DFT results

When CuRu2NbTa2 (P4mm, no. 99) is calculated with BEEF-vdW, the density of states within about 0.2 eV of the Fermi energy is 0.770 states/eV per atom.
When Lu-site Sc (Sc_Lu) (site 4 of 4) in Zr3Lu4O12 (P1, no. 1) (12.5% Sc) is calculated with HSE06, the length of lattice vector a is 6.302 Å, the lattice parameter b is 6.269 Å, the lattice parameter c is 6.309 Å, the ⟨dNN⟩ (dopant site, 7-fold coordination) is 2.246 Å and the change in average atomic volume is -0.956 %.
When In-site Hg (Hg_In) (14-fold site) in In3MgCa4 (R-3m, no. 166) (1 in 12) is calculated with HSE06, the substitution energy is 0.0 eV.
When Ge substituting for Si in SrIrSi (P213) (1 in 8) is calculated with r2SCAN+D3(BJ)-ATM, the density of states within about 0.4 eV of the Fermi energy is 0.554 states/eV per atom.
When Ca-site Y (Y_Ca) (site 1 of 2) in GaInCa2N2 (P4mm, no. 99) (1 in 8) is calculated with optB86b-vdW (remark: doubtful), the density of states within about 0.4 eV of the Fermi energy is 0.112 states/eV per atom.
We ran PBEsol on Cr-site Ti (Ti_Cr) in Cr4WHf (F-43m, no. 216) (1 in 16) and found that its substitution energy is -0.1 eV.
We ran PBEsol on the (110) surface of La4As2TeS (Imma) (12.2 Å film) and found that its work function Φ is 2.9 eV.
We ran HSE06 on AgScFr2Cl6 (Fm-3m, no. 225) and found that its vL (polycrystal) is 2.838 km s⁻¹, its polycrystalline transverse sound velocity is 1.369 km s⁻¹ and its Debye temperature (elastic) is 147.6 K.
We ran HSE06 on Sr-site Na (Na_Sr) in Bi2Mg2Sr (P-1, no. 2) (1 in 5) and found that its calculated largest eigenvalue gap in the neighborhood of the Fermi level is 0.297 eV and its calculated energy of the lowest unoccupied state relative to the highest occupied state is 0.000 eV.
When ScYO4 (Cm, no. 8) is calculated with PBEsol, the volume is 12 A^3/atom.
When a neutral C interstitial in Pt9CuIn2 (P4/mmm) (24-atom cell) is calculated with HSE06, the density of states within about 0.4 eV of the Fermi energy is 0.490 states/eV per atom.
We ran PBEsol on Co-site Ru (Ru_Co) (14-fold site) in Co5USi3 (P4/mmm, no. 123) (5% Ru) and found that its length of lattice vector a is 3.771 Å, its lattice parameter c is 7.848 Å, its ⟨dNN⟩ (dopant site, 14-fold coordination) is 2.558 Å and its change in average atomic volume is -0.040 %.
When Rh substituting for Co in Co3Si (P63/mmc) (1 in 18) is calculated with r²SCAN, the substitution energy is -0.2 eV.
We ran r²SCAN on VYOSe2 (C2/m, no. 12) and found that its length of lattice vector a is 11.60 Å, its lattice parameter b is 3.681 Å and its lattice parameter c is 8.470 Å.
We ran HISS on a (1 0 0)-oriented Ga2Ag2SSe3 surface (C2, no. 5) (10.9 Å film) and found that its calculated bandgap is 2.7 eV.
We ran r2SCAN-L on Ir8SeO15 (R3, no. 146) and found that its density of states within about 0.4 eV of the Fermi energy is 0.582 states/eV per atom.
When a (10-10)-oriented Zn4Sc3Si2 surface (P-62m, no. 189) (11.1 Å film) is calculated with SOGGA, the work function Φ is 3.3 eV.
We ran r²SCAN on a (0001)-oriented Au2Pt7 surface (P-31m, no. 162) (20.6 Å film) and found that its work function Φ is 5.8 eV.
We ran r2SCAN+rVV10 on In-site Sn (Sn_In) (6-fold site) in In3Cs (F222, no. 22) (1 in 18) and found that its substitution energy is 0.4 eV.
When Te-site Se (Se_Te) (next to 3 Pb and 3 Sn) in SnPb3Te4 (R-3m, no. 166) (1 in 16) is calculated with LDA (remark: doubtful: it includes the strain energy of another functional's geometry), the substitution energy is -0.2 eV.
We ran v2-sregTM on a neutral Se interstitial in Pd2AsSe (P21/c) (32-atom cell) and found that its density of states within about 0.4 eV of the Fermi energy is 0.463 states/eV per atom.
When Tc-site Fe (Fe_Tc) in TcV (Pm-3m, no. 221) (1 in 16) is calculated with PBEsol, the density of states within about 0.4 eV of the Fermi energy is 0.626 states/eV per atom.
We ran TM on a (0 0 1)-oriented orthorhombic perovskite OsNaO3 surface (10.6 Å film) and found that its calculated bandgap is 0.0 eV. As measured, bulk OsNaO3 (Pnma) has a band gap of 0.1 eV (extrapolated to 0 K, by optical conductivity).
When a neutral Se interstitial in Cd5ZnSeTe5 (Cm) (36-atom cell, from the pure elements) is calculated with PBEsol, the formation energy E_f is 0.5 eV.
When a neutral missing Bi atom (v_Bi) in GaBiO3 (Cm, no. 8) (30-atom cell) is calculated with r²SCAN, the mean radial shift ⟨Δr⟩ of the defect's first neighbours (negative if inward) is 0.243 Å and the maximum displacement of a host atom from its unrelaxed position is 0.694 Å.
We ran r2SCAN+D3(BJ)-ATM on a neutral native C interstitial (C_i) in Zr3MgC2 (P6_3/mmc, no. 194) (36-atom cell) and found that its density of states within about 0.4 eV of the Fermi energy is 0.474 states/eV per atom.
We ran r²SCAN on a (11-20)-oriented InCuO3 surface (R3m, no. 160) (5.1 Å film) and found that its conduction band minimum below the vacuum level is 5.5 eV.
When a neutral missing Sb atom (v_Sb) (next to 10 Ti) in PdTi10Sb5 (C2, no. 5) (32-atom cell, from the pure elements) is calculated with BEEF-vdW (remark: doubtful: it includes the strain energy of another functional's geometry), the formation energy E_f is 3.8 eV.
When Al4ScY3 (Im-3m, no. 229) is calculated with SevenNet-0 (machine-learned potential), the heat of formation is -0.4 eV/atom.
When a neutral missing Pd atom (v_Pd) in AlPdSr2 (R3m, no. 160) (28-atom cell) is calculated with r²SCAN, the density of states within about 0.4 eV of the Fermi energy is 0.832 states/eV per atom.
When a (1 0 0)-oriented AlCoTi surface (I4mm, no. 107) (4.2 Å film) is calculated with r²SCAN, the average distance from each atom to its closest neighbor is 2.440 Å, the film thickness (nucleus to nucleus) is 2.862 Å and the closest atom–atom distance is 2.384 Å.
We ran HSE03 on Al6PdGe2 (P31m, no. 157) and found that its density of states within about 0.4 eV of the Fermi energy is 0.288 states/eV per atom.